DFT results

| Crystal | Space group | System | Theory | Remark | Result | lab value |
|---|---|---|---|---|---|---|
| Nb3Te2 | I4/mmm | - | rev-vdW-DF2 | - | cell volume per atom 22.3 Å³ per atom | - |
| La<sub>2</sub>As<sub>4</sub>O<sub>8</sub>BrCl | I4/mmm, tetragonal | using the La<sub>2</sub>Sb<sub>4</sub>O<sub>8</sub>BrCl cell parameters | M06-SX | - | calculated lowest direct bandgap 1.470 eV | - |
| VRe | Imma | - | DFT-LDA | - | near-Fermi-level density of states (DOS, window half-width ≈ 0.2 eV) 0.558 states/eV per atom; average v<sub>F</sub> 5.635 10⁵ m/s | - |
| Ba2SrCl6 | P-62m | - | r2SCAN meta-GGA | - | cell volume per atom 27.9 Å³ per atom | - |
| rubidium magnesium cadmium phosphide (RbMg<sub>3</sub>CdP<sub>3</sub>) | Pmm2, orthorhombic | - | GGA-PBEsol | doubtful | hole eff. mass (directional harmonic avg.) 0.862 m0 | - |
| chalcopyrite CGSe | - | - | r2SCAN0 | - | calculated lowest direct bandgap 2.226 eV | band gap = 1.68 eV (chalcopyrite) |
| C<sub>10</sub>H<sub>15</sub>N<sub>3</sub>O<sub>8</sub> | P1, triclinic | at p = 2 GPa | DD-RSH-CAM | - | calculated lowest direct bandgap 7.838 eV | - |
| Al7As4Sb3 | R3 | +0.8% uniaxial strain along [0001] | DFT-LDA | - | electron effective mass 0.35 m0 | - |
| iron iridium nickel silicide (Fe<sub>2</sub>Ir<sub>5</sub>Ni<sub>2</sub>Si) | P4/mmm, tetragonal | - | PBEsol+DMFT | - | maximum PM-phase persistent d-shell moment 1.200 μB; maximum equal-time d-shell moment 2.149 μB; quasi-particle mass in units of the bare band mass 1.869 | - |
| Ta6Te | C2/c | - | r2SCAN+SOC | doubtful: it includes the strain energy of another functional's geometry | ΔH<sub>f</sub> 0.09 eV per atom | - |
| BT2 (BaTi<sub>2</sub>O<sub>5</sub>) | C2/m, monoclinic | - | MACE-MPA-0 (machine-learned potential) | - | cell volume per atom 13.2 Å³ per atom | volume = 12.68 Å³/atom (diffraction) |
| intermetallic ZrAu<sub>2</sub>Al | P6<sub>3</sub>/mmc, hexagonal | - | HSE06 hybrid DFT | - | calculated E<sub>gap</sub> 0.00 eV | - |
| MgGa2HfN4 | P2/m | - | HSE06 hybrid DFT | - | energy at which optical absorption first reaches 10 per micrometre 4.218 eV; reflectivity at 589 nm 20.76 %; refractive index n (λ = 589 nm) 2.674; Im(ñ) at 589 nm 0.000; refractive index n (λ = 193 nm) 2.848; Im(ñ) at 193 nm 1.486 | - |
| C<sub>4</sub>H<sub>8</sub>N<sub>2</sub>O<sub>4</sub> | C2/m, monoclinic | applied [100]–[010] shear of +3.6% | HSE06+D3 | - | calculated lowest direct bandgap 4.580 eV; strain-induced change in total energy 0.426 meV/atom; σ<sub>shear</sub> 0.413 GPa | - |
| diantimony triselenide (Sb<sub>2</sub>Se<sub>3</sub>) | R-3m, rhombohedral | at p = 2 GPa | r2SCAN meta-GGA | doubtful | near-Fermi-level density of states (DOS, window half-width ≈ 0.2 eV) 0.429 states/eV per atom | - |
| intermetallic TaHfW<sub>4</sub> | C2/m, monoclinic | - | r2SCAN meta-GGA | - | cell volume per atom 17.0 Å³ per atom | - |
| intermetallic V<sub>2</sub>Cu | Fmmm, orthorhombic | +2.4% (001) biaxial strain | SG4 | - | average v<sub>F</sub> 3.154 10⁵ m/s; strain-induced change in total energy 10.73 meV/atom; avg. in-plane stress (+ = tension) 5.763 GPa | - |
| MnFe4Pd2Ni | P4/mmm | +1.2% uniaxial strain along [100] | r2SCAN meta-GGA | - | cell length c 14.49 angstrom; density 8.731 g/cm^3; nearest-neighbor distance averaged over all atoms 2.603 angstrom; shortest Ni–neighbor distance in the first coordination shell 2.514 angstrom; longest Ni bond length in the first coordination shell 2.702 angstrom; mean strain normal to the load axis -0.330 % | - |
| C<sub>4</sub>H<sub>10</sub>Br<sub>2</sub>CuN<sub>10</sub> | P-1, triclinic | at p = 8 GPa | PBEsol+SOC | - | net spin moment 0.04 μ_B/atom | - |
| GaTlBi2 | Ama2 | - | GGA-PBEsol | - | density 8.073 g/cm^3; nearest-neighbor distance averaged over all atoms 2.791 angstrom; a-axis lattice constant 9.380 angstrom; b-axis length 9.310 angstrom; cell length c 13.04 angstrom; Tl-site bond length averaged over the 4 nearest neighbours 2.940 angstrom | - |
| C<sub>6</sub>H<sub>22</sub>Br<sub>4</sub>N<sub>2</sub>Sn | P-1, triclinic | at p = 4 GPa | r2SCAN+D3(BJ) | - | electron effective mass 1.11 m0 | - |
| silver(I) dicyanamide (AgC<sub>2</sub>N<sub>3</sub>) | Pnma, orthorhombic | +3% (001) biaxial strain | r2SCAN meta-GGA | - | electron effective mass 0.70 m0 | - |
| sodium bismuth tungsten selenide (NaBiW<sub>2</sub>Se<sub>8</sub>) | C2/m, monoclinic | - | HSE06 hybrid DFT | - | calculated lowest direct bandgap 0.526 eV | - |
| ScBiO3 | Cc | - | r2SCAN meta-GGA | - | electron effective mass 0.51 m0 | - |
| LiCuBi<sub>2</sub>O<sub>2</sub>S<sub>2</sub> | P-4m2, tetragonal | - | r2SCAN+D3(BJ) | - | calculated lowest direct bandgap 1.086 eV | - |
| HfTiZr<sub>2</sub>Pt<sub>2</sub>Si<sub>6</sub> | Cm, monoclinic | - | GGA-PBEsol | - | cell volume per atom 16.0 Å³ per atom | - |
| indium selenide (In<sub>3</sub>Se) | Imm2, orthorhombic | - | r2SCAN meta-GGA | - | cell volume per atom 27.4 Å³ per atom | - |
| Zr<sub>2</sub>Mo<sub>2</sub>CN<sub>3</sub> | Imm2, orthorhombic | +1% axial strain along [010] at fixed cross-section | GGA-PBEsol | - | near-Fermi-level density of states (DOS, window half-width ≈ 0.2 eV) 0.431 states/eV per atom; strain-induced change in total energy 2.196 meV/atom; uniaxial stress (+ tensile, − compressive) 6.491 GPa | - |
| Na2TaVS4 | P-6 | - | HSE06 hybrid DFT | doubtful: two programs disagree under PBEsol | median photon energy of the optical transitions 4.072 eV | - |
| Ga<sub>5</sub>NPAs<sub>3</sub> | P1, triclinic | ordering with P1 symmetry, 40% of pairs unlike | HSE06 hybrid DFT | - | cell volume per atom 19.6 Å³ per atom | - |
| L12 FePt3 | Pm-3m | at 7.5 GPa | r2SCAN meta-GGA | not the ground state | calculated E<sub>gap</sub> 0.00 eV | - |
| Ca3RhCu | P21/m | -0.8% biaxial strain in the (100) plane | r2SCAN meta-GGA | - | longest Cu bond length in the first coordination shell 2.334 angstrom; strain along the (100) plane normal 0.875 % | - |